Computed values

When CaAgP (space group P21/m) is calculated with DFT (r2SCAN), the volume is 19.9 Å³ per atom. In the lab, CaAgP (P-62m) shows a volume of 19.93 Å³/atom (diffraction).

When K5NaF6 (space group C2/m) is calculated with DFT (r2SCAN), the volume is 17.7 Å³ per atom.

When CaRhGaGe2 (space group I-4m2) is calculated with DFT (r2SCAN), the volume is 18.2 Å³ per atom.

When Rb2Zn2Se2S (space group C2/m) is calculated with r²SCAN+rVV10, the volume is 26.9 Å³ per atom.

We ran r²SCAN+U on Fe2OF3 (space group Amm2) and found that its volume is 11.6 Å³ per atom.

When C6N4S2Cl2 (space group P21/c) is calculated with r²SCAN+rVV10, the volume is 15.0 Å³ per atom. When C6N4S2Cl2 (P21/c) is measured, the volume is 15.53 Å³/atom (293 K, diffraction).

When LiH2At (space group Cmcm) is calculated with r²SCAN+rVV10, the volume is 21.1 Å³ per atom.

We ran DFT (r2SCAN) on CuNb2O6 (space group C2/m) and found that its volume is 12.1 Å³ per atom. As measured, CuNb2O6 (Pbcn) has a volume of 11.26 Å³/atom (diffraction).

When Gd2PuO6 (space group P-3m1) is calculated with DFT (r2SCAN), the volume is 13.1 Å³ per atom.

We ran DFT (r2SCAN) on Sc3Au2Zn7 (space group R-3m) and found that its volume is 16.7 Å³ per atom.

We ran r²SCAN+rVV10 on C22H16Cd2N6O8 (space group P-1) and found that its volume is 10.3 Å³ per atom.

When Hf2Zr2Co2In5 (space group P2/m) is calculated with DFT (r2SCAN), the volume is 20.1 Å³ per atom.

We ran r²SCAN+U on Cs2NpO4 (space group I4/mmm) and found that its volume is 20.5 Å³ per atom.

When Mo2O2(PO4)(P2O7) (space group P-1) is calculated with r²SCAN+U, the volume is 14.5 Å³ per atom.

When Fe2ScTiO6 (space group R3) is calculated with r²SCAN+U, the volume is 10.7 Å³ per atom.

When RbKCuF4 (space group Cmcm) is calculated with r²SCAN+U, the volume is 16.1 Å³ per atom.